DFT-HSE06 run on VW8 in #139 finished: calculated band-gap energy = 0.00 eV
DFT-PBEsol run on Cs2TlRuF6 (110) in #225, 13.0-Å-thick slab finished: calculated band-gap energy = 0.00 eV
r²SCAN+SOC run on ZrCuGe in #62 finished: calculated band-gap energy = 0.00 eV
DFT-HSE06 run on Ga2GeO5 in #15 finished: calculated band-gap energy = 4.46 eV
HISS run on Ti3Ga in #59 finished: calculated band-gap energy = 0.00 eV
LDA (VWN) run on WPd5Cu4 in P4/mmm, (101) surface, 11.0 Å film finished: calculated band-gap energy = 0.00 eV
DFT-HSE06 run on PbSn3SeS3 in Cm finished: calculated band-gap energy = 0.86 eV
HSEsol run on HgCd3Te4 in #8 finished: calculated band-gap energy = 0.89 eV; vs experimental value: Cd0.75Hg0.25Te (alloy, F-43m): optical gap = 1.15 eV (film, electrodeposited as x = 0.72, annealed at 300 C with Hg loss, optical absorption)
DFT-HSE06 run on BaHfSn2O7 in C2 finished: calculated band-gap energy = 4.01 eV
HSE06@PBE run on SiGe (010) in #8, H-capped slab of thickness 7.9 Å finished: calculated band-gap energy = 1.83 eV; vs experimental value: Si0.5Ge0.5 (alloy, amorphous): optical gap = 1.45 eV (film, hydrogenated a-Si,Ge:H, about 50 at.% Ge, glow discharge, Tauc plot)
DFT-HSE06 run on strontium fluorotitanate in #166 finished: calculated band-gap energy = 6.69 eV
DFT-HSE06 run on BaSrCdAs2 (100) in #36, 9.0-Å-thick slab finished: calculated band-gap energy = 1.09 eV
DFT-HSE06 run on BaCaSn (010) in #62, 10.5-Å-thick slab finished: calculated band-gap energy = 0.71 eV
r²SCAN+D4 run on FrNa2P in Pmmn finished: calculated band-gap energy = 0.46 eV
HISS+SOC run on ZrGeSeTe3 in #36, two-dimensional (2D) nanosheet, 1-layer slab finished: calculated band-gap energy = 1.66 eV
DFT-HSE06 run on double perovskite strontium yttrium tantalate (010), 8.8-Å-thick slab finished: calculated band-gap energy = 4.84 eV; vs experimental value: bulk Sr2YTaO6 (P21/c): optical gap = 4.7 eV (at room temperature, from the onset of optical absorption)